Computed values

Task: estimate the DFT-r2SCAN result for monoclinic ordered Cd<sub>0.125</sub>Zn<sub>0.875</sub>S<sub>0.75</sub>Te<sub>0.25</sub> (space group Cm).
Answer: cell parameter a 13.72 angstrom, unit-cell parameter b 7.983 angstrom and unit-cell edge length c 6.532 angstrom

Task: estimate the rVV10 result for Cd substituting for In in InGaSe3 (space group P21/m) (1 in 8).
Answer: cell parameter a 6.977 angstrom, unit-cell parameter b 3.940 angstrom, unit-cell edge length c 10.64 angstrom, average bond length at the dopant site (5 nearest neighbors) 2.784 angstrom and ΔV/V (per-atom volumes) -0.603 %

Q: What does DFT-r2SCAN give for Co substituting for Pt (site 1 of 3) in Sr2Pt4Ga3As (space group C222) (1 in 12) (remark: doubtful: the cells may differ in a second way, such as a distortion that only some of them made, so their differences needn't come from the stated change)?
A: The cell parameter a is 6.250 angstrom and the unit-cell parameter b is 6.350 angstrom.

Task: estimate the DFT-r2SCAN result for substitutional lead on the aluminum site (PbAl) (site 1 of 2) in monoclinic ordered In<sub>0.6</sub>Al<sub>0.4</sub>P (space group Cm) (sublattice concentration 1/6).
Answer: cell parameter a 7.099 angstrom, unit-cell parameter b 4.098 angstrom, unit-cell edge length c 16.77 angstrom, average bond length at the dopant site (4 nearest neighbors) 2.745 angstrom and ΔV/V (per-atom volumes) 2.555 %

Task: estimate the DFT-PBEsol result for tetragonal U<sub>2</sub>Ni<sub>2</sub>Sn intermetallic (space group P4/mbm).
Answer: cell parameter a 6.665 angstrom, unit-cell edge length c 4.031 angstrom, density 13.21 g cm⁻³, average nearest-neighbour interatomic distance 2.605 angstrom and shortest nearest-neighbor distance 2.578 angstrom
In the lab, it shows a = 7.263 Å (X-ray diffraction).

Q: What does DFT-r2SCAN give for tetragonal La<sub>2</sub>Rh<sub>2</sub>Au intermetallic (space group P4/mbm)?
A: The cell parameter a is 7.509 angstrom and the unit-cell edge length c is 3.947 angstrom.

Task: estimate the DFT-r2SCAN result for monoclinic Ga<sub>6</sub>PAs<sub>4</sub>Sb (space group Pm).
Answer: cell parameter a 6.995 angstrom, unit-cell parameter b 4.041 angstrom and unit-cell edge length c 9.885 angstrom

Task: estimate the DFT-r2SCAN result for substitutional titanium on the gold site (TiAu) in fluorite-type AuIn<sub>2</sub> (sublattice concentration 1/8).
Answer: cell parameter a 6.580 angstrom, average bond length at the dopant site (8 nearest neighbors) 2.833 angstrom and ΔV/V (per-atom volumes) 0.295 %

Q: What does DFT-r2SCAN give for W substituting for Hf in HfCo2Ga (space group P63/mmc) (12.5% W)?
A: The cell parameter a is 4.009 angstrom, the unit-cell edge length c is 7.901 angstrom, the average bond length at the dopant site (14 nearest neighbors) is 2.770 angstrom and the ΔV/V (per-atom volumes) is -1.224 %.

Q: What does r2SCAN+rVV10 give for Zn substituting for Cu in orthorhombic CuGeO3 (space group Pmma) (1 in 6) (remark: not the ground state)?
A: The cell parameter a is 8.189 angstrom, the unit-cell parameter b is 2.948 angstrom, the unit-cell edge length c is 4.817 angstrom, the average bond length at the dopant site (4 nearest neighbors) is 1.975 angstrom and the ΔV/V (per-atom volumes) is -0.231 %.

Task: estimate the DFT-r2SCAN result for MgRh3In2 (space group P-3m1).
Answer: cell parameter a 4.481 angstrom, unit-cell edge length c 5.474 angstrom, density 9.813 g cm⁻³, average nearest-neighbour interatomic distance 2.717 angstrom and shortest nearest-neighbor distance 2.707 angstrom

Q: What does DFT-r2SCAN give for monoclinic magnesium nickel oxide Mg<sub>4</sub>NiO<sub>5</sub> (space group C2/m)?
A: The cell parameter a is 9.830 angstrom, the unit-cell parameter b is 2.971 angstrom, the unit-cell edge length c is 7.259 angstrom, the density is 4.244 g cm⁻³, the average nearest-neighbour interatomic distance is 2.086 angstrom and the conventional-cell β is 119.4 °.

Q: What does r2SCAN+D3(BJ) give for Br substituting for O in O1-NiO2 (space group P-3m1) (16.7% Br)?
A: The cell parameter a is 2.854 angstrom, the unit-cell edge length c is 5.168 angstrom, the average bond length at the dopant site (3 nearest neighbors) is 2.430 angstrom and the ΔV/V (per-atom volumes) is 25.17 %.

Q: What does DFT-r2SCAN give for trigonal strontium yttrium sulfide SrY<sub>2</sub>S<sub>3</sub> (space group P-3m1)?
A: The cell parameter a is 4.004 angstrom and the unit-cell edge length c is 9.895 angstrom.

Q: What does DFT-r2SCAN give for substitutional arsenic on the nitrogen site (AsN) (site 2 of 5) in monoclinic ordered Sc<sub>0.375</sub>Ga<sub>0.375</sub>Al<sub>0.25</sub>N (space group C2/m) (sublattice concentration 1/24)?
A: The cell parameter a is 9.930 angstrom, the unit-cell parameter b is 4.466 angstrom, the unit-cell edge length c is 8.422 angstrom, the average bond length at the dopant site (6 nearest neighbors) is 2.446 angstrom and the ΔV/V (per-atom volumes) is 6.303 %.

Q: What does DFT-r2SCAN give for monoclinic La<sub>4</sub>RuZn<sub>2</sub> intermetallic (space group C2/m)?
A: The cell parameter a is 11.67 angstrom, the unit-cell parameter b is 5.276 angstrom, the unit-cell edge length c is 7.877 angstrom, the density is 7.187 g cm⁻³, the average nearest-neighbour interatomic distance is 2.770 angstrom and the conventional-cell β is 131.4 °.